| compound | space group | system | functional | remark | result | measured |
|---|---|---|---|---|---|---|
| NaBaNb2O6 | P4/mmm | - | HSE06 | - | volume 12.9 Å³/atom | - |
| SrPdP | I4$_1$md | - | PBEsol | - | lowest optical phonon at the zone centre (negative if imaginary) 102.9 cm⁻¹ | - |
| Mg$_4$Sc$_4$ZnNi | Cmmm | - | PBEsol | - | lowest optical phonon at the zone centre (negative if imaginary) -42.34 cm⁻¹ | - |
| ordered Ba$_{0.5}$Sr$_{0.5}$F | R$\bar{3}$m | -1.5% biaxial strain in the (0001) plane | BLYP | - | density of states within about 0.2 eV of the Fermi level 0.267 states/eV per atom; mean Fermi velocity 2.709 10⁵ m/s; energy relative to the unstrained cell 2.955 meV/atom; mean in-plane stress, positive in tension -1.060 GPa | - |
| MgLa$_2$GeO$_6$ | C2/m | - | DD-RSH-CAM | - | theoretical band gap 6.61 eV | - |
| InSbO$_4$ (indium antimonate) | Cmcm | on the lattice of InAsO4 | WC | - | theoretical band gap 0.64 eV | - |
| CdHgSeTe | Pm | - | r2SCAN | - | volume 32.2 Å³/atom | - |
| LaHgAsO | P4/nmm | - | PBEsol | - | volume 20.0 Å³/atom | - |
| La$_2$Co$_2$NiPtAs$_4$ | C222 | - | MACE-MPA-0 (machine-learned potential) | - | elastic Debye temperature 241.8 K | - |
| NaTlTe2 | R-3m | - | BEEF-vdW | - | volume 33.3 Å³/atom | - |
| LiBeP | P4/nmm | -0.75% uniaxial strain along [001] | PBEsol | - | theoretical band gap 1.04 eV | - |
| AlVO$_4$ (aluminum vanadate) | F$\bar{4}$3m | - | LDA | without LO-TO splitting | highest zone-center phonon 1057 cm-1 | - |
| TiNbWRu | Pmmm | - | r2SCAN | - | volume 15.7 Å³/atom | - |
| SrTiPt$_2$Al | I$\bar{4}$m2 | - | r2SCAN | - | resistivity times mean free path, ρλ (along c) 34.46 10⁻¹⁶ Ω m² | - |
| KNaTl2I4 | P2/m | +3% uniaxial strain along [100] | PBEsol | without LO-TO splitting | highest zone-center phonon 125 cm-1 | - |
| open-framework silicon (Si24) | - | -1% biaxial strain in the (010) plane | DD-r2SCANH | - | theoretical smallest direct gap 1.171 eV | unstrained Si (Cmcm): smallest direct gap = 1.51 eV (single crystal, optical absorption) |
| Sn$_2$Pb$_3$S$_2$Te$_3$ | Cm | - | PBEsol | - | lowest optical phonon at the zone centre (negative if imaginary) 29.72 cm⁻¹ | - |
| InSbF$_6$ | C2/m | +0.75% shear strain between [100] and [010] | r2SCAN | doubtful: the cell may not be fully relaxed | energy relative to the unstrained cell -0.009 meV/atom | - |
| NbFeP | F$\bar{4}$3m | - | TASK | - | electron effective mass 0.28 m_e | - |
| Ca$_2$PdZn$_3$ | R$\bar{3}$m | - | HSEsol+SOC | - | theoretical band gap 0.00 eV | - |
| NaScTi$_2$O$_6$ | R3 | - | MACE-MPA-0 (machine-learned potential) | - | volume 11.3 Å³/atom | - |
| ScCo$_3$B$_2$ | P6/mmm | +2% uniaxial strain along [11-20] | PBEsol | without LO-TO splitting | highest zone-center phonon 683 cm-1 | - |
| Na2CaHfTe4 | P2/m, No. 10 | pressurized to 8 GPa | PBEsol | without LO-TO splitting | highest zone-center phonon 256 cm-1 | - |
| AgCuSb | F-43m | - | PBEsol | - | density of states within about 0.4 eV of the Fermi level 0.363 states/eV per atom | - |
| Rb$_2$Sc$_2$F$_4$Br$_3$Cl | I4mm | -1.5% biaxial strain in the (001) plane | LDA | - | volume 22.7 Å³/atom | - |
| Cu$_2$GaAlS$_4$ | I$\bar{4}$ | - | rMS-RPBEl | - | volume 18.9 Å³/atom | - |
| In$_2$Ti$_2$O$_7$ | C2/m | -2% biaxial strain in the (001) plane | CAM-B3LYP+SOC | - | lowest optical phonon at the zone centre (negative if imaginary) 106.3 cm⁻¹ | - |
| Hf$_2$Ir$_2$BiSb | P$\bar{4}$m2 | - | HSE06 | - | theoretical band gap 0.86 eV | - |
| Cu$_2$CdSiSeTe$_3$ | Cm | - | r2SCAN | - | hole mass (harmonic mean over directions) 0.217 m_e | - |
| PbO$_2$ (lead dioxide) | C2/m | at 12 GPa | r2SCAN+SOC | - | volume 11.7 Å³/atom | PbO2 (P42/mnm) at ambient pressure: volume = 13.88 Å³/atom (diffraction) |
| LuScIn | P4/nmm | on the lattice of LaScIn | r2SCAN | - | theoretical band gap 0.00 eV | - |
| BaHfN$_2$ | I$\bar{4}$2d | - | RS-DDH | - | theoretical band gap 3.30 eV | BaHfN2 (P4/nmm): band gap = 2.17 eV (polycrystal, optical absorption edge) |